formula	symmetry	case	method	remark	result	measured
In2AlSb3	P3m1	(11-20) surface plane, 6.7 Å film	DFT-LDA	-	average nearest-neighbor distance 2.708 Å; film thickness (nucleus to nucleus) 5.135 Å; separation of the closest pair of atoms 2.617 Å	-
collapsed tetragonal CaFe2As2	I4/mmm	(100) surface plane, 5.9 Å film	DFT (PBEsol)	doubtful	average nearest-neighbor distance 2.414 Å; film thickness (nucleus to nucleus) 4.130 Å; separation of the closest pair of atoms 2.216 Å	-
chalcopyrite MgSiN2	-	(110) surface plane, 8.2 Å film	DFT-LDA	-	electron affinity 2.95 eV	-
Cd3TeSSe	Cm	-	DFT (PBE)	-	E_form -0.56 eV/atom	-
ZnO	-	(10-10) surface plane, 11.4 Å film	DFT (PBEsol)	doubtful: it includes the strain energy of another functional's geometry	surface formation energy 0.94 J/m2	-
HfTi2SiO8	Pm	-	BLYP	-	electron effective mass m* 1.15 mₑ	-
IrPt	R-3m	neutral Pt-site vacancy (V_{Pt}), 32-atom cell, Pt-rich	optB88-vdW	doubtful: it includes the strain energy of another functional's geometry	E_form 0.51 eV	-
zinc-blende SiGe	F-43m	(110) surface, 9.8 Å film, hydrogen-capped	r2SCAN meta-GGA	-	electron affinity 3.32 eV	-
6H-ZnS	-	neutral Zn self-interstitial (Zn_{i}), 36-atom cell	PBE0@PBE	-	calculated HOMO-LUMO gap 1.996 eV	-
Sn4S7Se	Pm	-	DFT-LDA	-	calculated largest Eg near the Fermi energy 0.918 eV; calculated HOMO-LUMO gap 0.918 eV	-
BP	P-6m2	-	HSE06@PBE	-	calculated largest Eg near the Fermi energy 1.060 eV; calculated HOMO-LUMO gap 1.060 eV	BP (phase not stated): band gap = 2.1 eV (approximate value)
BaS2	Cmmm	(100) surface plane, 10.8 Å film	DFT (PBE)	-	vacuum work function 3.28 eV	-
TiAl2	-	(001)-oriented film, about 12 Å thick, with Si for the outermost Al	WC	-	DOS at EF 0.554 states/eV per atom	-
Mo3NiB3	Cmcm	-	DFT (PBEsol)	-	mass per unit volume 8.888 g cm⁻³; average nearest-neighbor distance 2.079 Å; unit-cell parameter a 3.167 Å; b lattice parameter 8.372 Å; c-axis lattice parameter 10.68 Å; mean separation ⟨d⟩ between nickel and its 4 closest neighbors 2.067 Å	-
Pd	-	-	r2SCAN meta-GGA	-	average volume per atom 15.0 Å^3/atom	volume = 14.75 Å³/atom (diffraction)
SrPbZrTiO6	I-4	-	HSE06 hybrid DFT	-	calculated direct gap Eg,dir 3.931 eV	-